DFT results

tetragonal BaSe3Ti (I4/mcm, no. 140) | r²SCAN | theoretical VBM–CBM gap: 0.18 eV; vs lab value: BaSe3Ti (P31c): band gap 0.2 eV (lowest absorption edge in polarised infrared transmission)
tetragonal Ba2CuIrO6 (I4/m, no. 87), ε_biax = +2% in the (100) plane | PBEsol+DMFT | largest paramagnetic-state d-shell local moment at long times: 0.806 μB | maximum instantaneous local moment of a d shell: 0.948 μB | quasiparticle mass renormalisation: 1.329
monoclinic B2K4LiNaP4 (Cm, no. 8) | evGW0@r2SCAN | theoretical minimum direct band gap: 3.443 eV | median photon energy hν for optical transitions: 6.334 eV
MnNb2S4Se2 (P3m1), spins ferromagnetic | rVV10 | unit-cell edge length a: 3.384 Å | c lattice constant: 18.81 Å | theoretical density: 4.692 g cm⁻³ | nearest-neighbor distance averaged over all atoms: 2.499 Å
tetragonal Al3NiPtRh (P4mm, no. 99), ε_[110] = -2.4%, uniaxial | PBEsol+DMFT | theoretical VBM–CBM gap: 0.00 eV
orthorhombic GeLuSi (Cmcm, no. 63) | WC | ΔH_f: -0.61 eV/atom
orthorhombic Ag2HfRb2Se4 (C222, no. 21) | PBEsol | median photon energy hν for optical transitions: 4.972 eV
CsTlCu2Br4 (I222) | SOGGA | electron effective mass: 5.70 m0
tetragonal Ba2CoNZn (P4/mmm, no. 123) | HSE06 | B_0: 56 GPa
SrSiF (R-3m) | r²SCAN | theoretical VBM–CBM gap: 0.51 eV
cubic CaO6SrVZr (F-43m, no. 216) | HSE06 | theoretical VBM–CBM gap: 0.00 eV
CsMnCoCl6 (P312) | HSE06 | magnetic moment per atom: 0.56 Bohr magnetons per atom